Computed values

tetragonal Hg<sub>2</sub>SSe in P-4m2, cell parameters taken from Cd<sub>2</sub>SSe
functional: PBE
remark: doubtful: the k-mesh, or the interpolation on it, may be too coarse
shear modulus (VRH average): 11.51 GPa
E<sub>Hill</sub>: 32.27 GPa
c<sub>11</sub>: 76.87 GPa
c<sub>12</sub>: 36.87 GPa
c<sub>13</sub>: 50.12 GPa
c<sub>33</sub>: 63.13 GPa

hexagonal ZnS in P6<sub>2</sub>22
functional: PET-MAD-S 1.6+D3(BJ) (machine-learned potential)
shear modulus (VRH average): 43.37 GPa
E<sub>Hill</sub>: 112.2 GPa
Voigt-Reuss-Hill Poisson ratio ν<sub>VRH</sub>: 0.294
longitudinal wave velocity of the polycrystalline aggregate: 5.656 km/s
speed of sound (shear waves, polycrystal): 3.057 km/s
elastic Debye temperature θ<sub>D</sub>: 391.8 K
expt.: ZnS (F-43m): Poisson's ratio 0.318 (isotropic average of measured elastic constants), longitudinal speed of sound 5.398 km/s (295 K, Voigt-Reuss-Hill average of measured elastic constants), transverse speed of sound 2.776 km/s (295 K, Voigt-Reuss-Hill average of measured elastic constants); ZnS (cubic, F-43m): shear modulus 33 GPa (293 K, polycrystal average from single-crystal data), Debye temperature 315 K (300 K); ZnS (zinc blende, F-43m): Young's modulus 74.5 GPa